Calculations on FeB<sub>2</sub>O<sub>4</sub> [C2/c, monoclinic] with r2SCAN meta-GGA (remark: not the ground state) yield a ΔE<sub>f</sub> of -2.2 eV/atom. With mBEEF, we obtain for Ba<sub>2</sub>CoAgC [P4/mmm, tetragonal] (pressurized to 1.5 GPa) a density of states within about 0.2 eV of the Fermi energy of 0.545 states/eV per atom. With r2SCAN meta-GGA, we obtain for RbCaSbI<sub>6</sub> [P312, trigonal] ((0001) in-plane biaxial strain of +1.5%) a volume per atom of 49 Å3/atom. With DFT (PBEsol), we obtain for ZrTiW [Imma] an aggregate compressional wave velocity V<sub>P</sub> of 4.623 km s⁻¹, a polycrystalline transverse sound velocity of 1.968 km s⁻¹ and a Debye temperature Θ<sub>D</sub> from the average sound velocity of 252.4 K. With r2SCAN+SOC, we obtain for Ba<sub>2</sub>CuNiGe<sub>6</sub> [Amm2, orthorhombic] (pressurized to 4 GPa) a volume per atom of 20 Å3/atom. Calculations on L12 titanium trialuminide [Pm-3m, cubic] with r2SCAN meta-GGA yield an electron-phonon coupling strength λ of 0.328 and an electronic mean free path at T = 300 K of 9.368 nm. Calculations on La<sub>4</sub>Zn<sub>2</sub>O [I4/mmm, tetragonal] with r2SCAN meta-GGA yield a ΔE<sub>f</sub> of -1.0 eV/atom. Calculations on ordered BaZn<sub>2</sub>AlSi<sub>0.5</sub>Ge<sub>0.5</sub> [Amm2, orthorhombic] (-1.5% uniaxial deformation along [001]) with PET-MAD-S 1.6 (machine-learned potential) yield a volume per atom of 21 Å3/atom. Calculations on rock salt lead telluride [Fm-3m, cubic] (+2.25% uniaxial deformation along [110]) with N12 yield an E<sub>strain</sub> of 2.330 meV/atom and a uniaxial normal stress (compression negative) of 1.014 GPa. With HSE06 hybrid DFT, we obtain for PtZn<sub>2</sub>Cu [Cmmm, orthorhombic] a volume per atom of 14 Å3/atom. With DFT (PBEsol), we obtain for AlLa<sub>3</sub>Y<sub>2</sub> [P4/mmm, tetragonal] (using the MgLa<sub>3</sub>Y<sub>2</sub> cell parameters) a theoretical E<sub>g</sub> of 0.0 eV. Calculations on Na3PS4 [Pmn21] with HSE06 hybrid DFT (remark: without LO-TO splitting) yield a highest phonon wavenumber at q = 0 (without LO–TO splitting) of 574 1/cm. Measurements on Na3PS4 (P-421c) find a highest zone-centre phonon of 570 cm⁻¹ (powder, 100 K, Raman).